tetragonal GdNb$_{2}$Mo$_{3}$H$_{4}$ (space group No. 123) / r²SCAN / bulk modulus K 180 GPa
hexagonal antiperovskite Ba$_{3}$SbN (space group No. 194) / r2SCAN+rVV10 / bulk modulus K 31 GPa
monoclinic LiGa$_{2}$IBr$_{6}$ (space group No. 5) / r2SCAN+rVV10 / bulk modulus K 8 GPa
cubic bismuth trioxide (space group No. 227) / r2SCAN+rVV10 / bulk modulus K 41 GPa [measured: Bi2O3 (alpha, monoclinic, P21/c): bulk modulus = 85.4 GPa (powder, 300 K, high-pressure synchrotron XRD)]